Calculated properties

| compound | space group | system | theory | result | observed |
|---|---|---|---|---|---|
| cristobalite-like boron phosphate | - | - | HSE | volume 10.7 Å³/atom | volume 10.38 Å³/atom (diffraction) |
| AlB2-type hafnium diboride | - | - | r²SCAN | calculated band gap 0.00 eV | band gap 0 eV (a metal, no gap) |
| RhGaSe₃ | Pnma | - | r²SCAN | volume 24.2 Å³/atom | - |
| AgSnBr3 | R3c | - | HSE | complexity factor of the holes in HSE06 1.1; hole mass in HSE06, in the lightest direction 1.09 mₑ; hole mass in HSE06, in the heaviest direction 1.22 mₑ; least vertical distance from the holes' band to the next, near its edge, in HSE06 0.27 eV; assured complexity factor of the holes in HSE06 1.1; assured density-of-states mass of the holes in HSE06 1.24 mₑ | - |
| η-Ni₃Ti | P6₃/mmc | - | r2SCAN+rVV10 | volume 11.3 Å³/atom | volume 11.67 Å³/atom (diffraction) |
| ZrSn | Cmcm | - | r²SCAN | magnetic moment 0.00 μB/atom | - |
| Ru₃ZrC | Pm3̄m | - | HSE | calculated band gap 0.00 eV | - |
| dhcp lanthanum | P6₃/mmc | - | r2SCAN+rVV10 | density 6.40 g/cm³; energy above competing phases 0 meV/atom; cohesive energy 4.23 eV/atom | density 6.19 g/cm³ (α), cohesive energy 102 kcal/mol (300 K, heat of atomization) |
| RhScTe | P6₃mc | - | HSE | calculated band gap 0.00 eV | - |
| BiNa₃Te₃ | P2₁3 | - | r2SCAN+rVV10 | volume 30.4 Å³/atom | - |
| HgFeTi₂ | P4/nmm | - | r²SCAN | density 8.96 g/cm³; energy above competing phases 92 meV/atom; cohesive energy 3.71 eV/atom; states at Fermi level 0.73 per eV per atom | - |
| Mg3Ga3N5 | P2/m | - | HSE | calculated band gap 2.37 eV | - |
| orthorhombic IrSrO₃ | - | point defect V_{O}×, O-rich | r²SCAN | formation energy 3.41 eV | - |
| Zn₂₀Ge₂Si₁₈AsN₃₉ | P1 | - | a fit to the RPA's screening (on r2SCAN's bands) | inverse range of the screening 1.42 Å⁻¹ | - |
| Zn₁₂Mg₂CaGeF₃₂ | C2 | (111̄) facet | r2SCAN+rVV10 | surface energy 0.68 J/m2 | - |
| Ni2PtSi6 | Immm | - | DFT-LDA | shear modulus 41 GPa; Young's modulus 113 GPa | - |
| SrAl2Te2SeS | R3m | - | HSE | calculated least direct gap 2.54 eV; calculated band gap with spin-orbit coupling 2.38 eV | - |
| TiTaO4 | P2/m | (001) surface | r2SCAN+rVV10 | surface energy 0.17 J/m2 | - |
| K₃TeF | Pm3̄m | - | r²SCAN | bulk modulus 23 GPa | - |
| Cd₄NaCs₃Te₆ | F222 | - | r2SCAN+rVV10 | density 5.12 g/cm³; energy above competing phases 26 meV/atom; cohesive energy 2.60 eV/atom | - |
| VO(AsO₄)·2H₂O | Pc | - | HSE | calculated band gap 3.96 eV | - |
| Sn₃Cu₃Ir₄Zr₄Sc₃Sb₄ | C2 | - | r²SCAN | volume 20.7 Å³/atom | - |
| KCu₃Ni₃ScP₈O₂₈ | P1 | - | r2SCAN+U | magnetic moment 0.02 μB/atom | - |
| CoNi₁₆Si₇O₃₂ | Cm | - | r2SCAN+U | largest atomic moment 2.91 μB; magnetisation 0.00 T; lead of parallel spins over the best other order -26 meV per magnetic atom | - |
| Ta6W5SnSb | P4mm | - | GGA-PBEsol | volume 18.0 Å³/atom | - |
| Pt₄Ta | I4/m | - | r²SCAN | formation energy -0.59 eV/atom | - |
| MoO₃ (molybdenum trioxide) | P4̄2₁c | - | r2SCAN+U | bulk modulus 35 GPa | - |
| Ti2MoB6 | P6/mmm | - | r²SCAN | volume 8.5 Å³/atom | - |
| ZnInGaO₄ (indium gallium zinc oxide) | R3m | - | a fit to the RPA's screening (on r2SCAN's bands) | inverse range of the screening 1.43 Å⁻¹ | - |
| NbAg₃Te₄ | P4̄3m | elements: metals | r2SCAN+rVV10 | energy of the cheapest swap of two unlike atoms 2.41 eV | - |
| Al2SeS | R3m | - | r²SCAN | magnetic moment 0.00 μB/atom | - |
| Ca2GaNbO6 | P21/c | neutral O vacancy, O-rich | r²SCAN | formation energy 5.88 eV | - |